compound; space group; case; theory; result; observed
PtCo3Si4; Amm2; -; DFT-PBEsol; "unit cell dimension a 3.431 Å; b-axis lattice constant 5.657 Å; unit-cell edge length c 9.690 Å; volumetric mass density 8.550 g/cm^3; mean NN distance 2.336 Å; shortest Co nearest-neighbour distance 2.304 Å"; -
SnSi3CGe3; Pmm2; -3.6% biaxial strain in the (001) plane; DFT-r2SCAN; "unit cell dimension a 3.623 Å; b-axis lattice constant 7.432 Å; unit-cell edge length c 5.488 Å; volumetric mass density 4.864 g/cm^3; mean NN distance 2.184 Å; shortest Sn nearest-neighbour distance 2.506 Å"; -
Ge5Si; I-4m2; -; DFT-PBE; "unit cell dimension a 4.039 Å; unit-cell edge length c 17.14 Å; volumetric mass density 4.647 g/cm^3; mean NN distance 2.466 Å"; -
Rb2Co3HfF12; R-3m; -; PBE+U; "unit cell dimension a 7.450 Å; unit-cell edge length c 19.53 Å"; -
LiPdAl2; Fm-3m; at 5 GPa; DFT-r2SCAN; "unit cell dimension a 5.983 Å; volumetric mass density 5.190 g/cm^3; mean NN distance 2.591 Å; average Al-site bond length (8 nearest neighbors) 2.591 Å"; LiPdAl2 (Fm-3m) at ambient pressure: a = 6.046 Å (diffraction)
ordered Na0.5Li0.5S; P3m1; -; DFT-PBEsol; "unit cell dimension a 4.220 Å; unit-cell edge length c 9.839 Å; volumetric mass density 2.058 g/cm^3; mean NN distance 2.443 Å"; -
ordered Ga0.75Al0.25As; Cm; +1% biaxial strain in the (001) plane; DFT-PBEsol; "unit cell dimension a 13.41 Å; b-axis lattice constant 4.047 Å; unit-cell edge length c 6.893 Å; volumetric mass density 4.837 g/cm^3; mean NN distance 2.457 Å; shortest Ga nearest-neighbour distance 2.455 Å"; -
TaNb3C4; Pmmm; +1.5% uniaxial strain along [001]; DFT-r2SCAN; "unit cell dimension a 3.152 Å; b-axis lattice constant 4.465 Å; unit-cell edge length c 6.428 Å; volumetric mass density 9.319 g/cm^3; mean NN distance 2.233 Å; shortest Nb nearest-neighbour distance 2.233 Å"; -
SrTi2SnS6; P4/mmm; at 2 GPa; DFT-PBEsol; "unit cell dimension a 4.662 Å; unit-cell edge length c 9.326 Å; volumetric mass density 4.051 g/cm^3; mean NN distance 2.521 Å; shortest Sn nearest-neighbour distance 3.264 Å; longest Sn–neighbour distance in the first coordination sphere 3.296 Å"; -
TiTaSi2; Pm; at 7.5 GPa; DFT-r2SCAN; "unit cell dimension a 4.414 Å; b-axis lattice constant 7.451 Å; unit-cell edge length c 7.025 Å; volumetric mass density 8.194 g/cm^3; mean NN distance 2.543 Å; shortest Si nearest-neighbour distance 2.523 Å"; -
Ta3Nb4N7; I4/mmm; I4/mmm order with 57% unlike pairs; DFT-PBE; "unit cell dimension a 3.110 Å; unit-cell edge length c 31.31 Å; volumetric mass density 11.11 g/cm^3; mean NN distance 2.192 Å"; -
Pt2Al9; P21/c; +0.75% biaxial strain in the (001) plane; DFT-PBEsol; "unit cell dimension a 6.430 Å; b-axis lattice constant 6.411 Å; unit-cell edge length c 8.836 Å; volumetric mass density 5.810 g/cm^3; mean NN distance 2.562 Å; shortest Al nearest-neighbour distance 2.520 Å"; -
Mg2Cd4ZnS7; R-3m; -1% biaxial strain in the (0001) plane; DFT-PBE; "unit cell dimension a 3.753 Å; unit-cell edge length c 65.77 Å; volumetric mass density 4.895 g/cm^3; mean NN distance 2.653 Å; shortest Cd nearest-neighbour distance 2.711 Å; longest Cd–neighbour distance in the first coordination sphere 2.732 Å"; -
ScZnAlO4; R3m; +2% biaxial strain in the (0001) plane; DFT-PBEsol; "unit cell dimension a 3.278 Å; unit-cell edge length c 24.79 Å; volumetric mass density 4.347 g/cm^3; mean NN distance 1.925 Å; shortest O nearest-neighbour distance 1.850 Å; longest O–neighbour distance in the first coordination sphere 2.144 Å"; -
HfSnO4; P21/c; +2% uniaxial strain along [001]; DFT-PBEsol; "unit cell dimension a 5.808 Å; b-axis lattice constant 4.729 Å; unit-cell edge length c 5.877 Å; volumetric mass density 8.079 g/cm^3; mean NN distance 2.070 Å; shortest Hf nearest-neighbour distance 2.080 Å"; -
V6Co8Ni8Ge7; Fm-3m; -; DFT-PBE; unit cell dimension a 11.24 Å; -